Crystal	Space group	Functional	V/N [Å3/atom]	observed
strontium iodate	P2_1, No. 4	r2SCAN+rVV10	15.2	Sr(IO3)2 (P-1): volume = 16.06 Å³/atom (296 K, diffraction)